Q: What does hybrid DFT (HSE06) give for CdZn4S3Te2 in R3m?
A: The lattice constant a is 4.108 Å, the lattice constant c is 50.43 Å, the density is 4.904 g/cm³, the mean distance to the nearest neighbour is 2.422 Å, the shortest distance from Zn to its first shell of neighbours is 2.329 Å and the longest distance from Zn to its first shell of neighbours is 2.654 Å.

Q: What does BEEF-vdW give for AgZrZn<sub>2</sub> in Amm2, no. 38 (on the lattice of MgZrZn2)?
A: The density of states within about 0.2 eV of the Fermi level is 0.669 states/eV per atom and the mean Fermi velocity is 3.505 10⁵ m/s.

Q: What does r²SCAN+D3(BJ)-ATM give for LaSe<sub>2</sub> in Immm, no. 71 (+2.25% biaxial strain in the (010) plane) (remark: without LO-TO splitting)?
A: The top optical phonon is 286 cm⁻¹.

Task: estimate the MGGAC result for In<sub>7</sub>P<sub>6</sub>As in R3m, no. 160.
Answer: theoretical smallest direct gap 1.496 eV

Q: What does PET-OMat-S (machine-learned potential) give for Hf<sub>4</sub>Si<sub>3</sub>Ge in Pm, no. 6?
A: The volume is 17.5 Å³ per atom.

Q: What does PET-OMat-S (machine-learned potential) give for alpha-BaHfP<sub>2</sub>O<sub>8</sub> (+1.5% uniaxial strain along [001])?
A: The energy relative to the unstrained cell is 0.863 meV/atom and the uniaxial stress, positive in tension is 1.207 GPa.

Task: estimate the SevenNet-l3i5 (machine-learned potential) result for L10 IrMn (+2.25% uniaxial strain along [001]).
Answer: volume 13.1 Å³ per atom
In experiments on unstrained IrMn (P4/mmm), the volume is 13.53 Å³/atom (diffraction).

Q: What does DFT (PBEsol) give for Cs4Au2PAs in Amm2?
A: The theoretical band gap is 0.68 eV.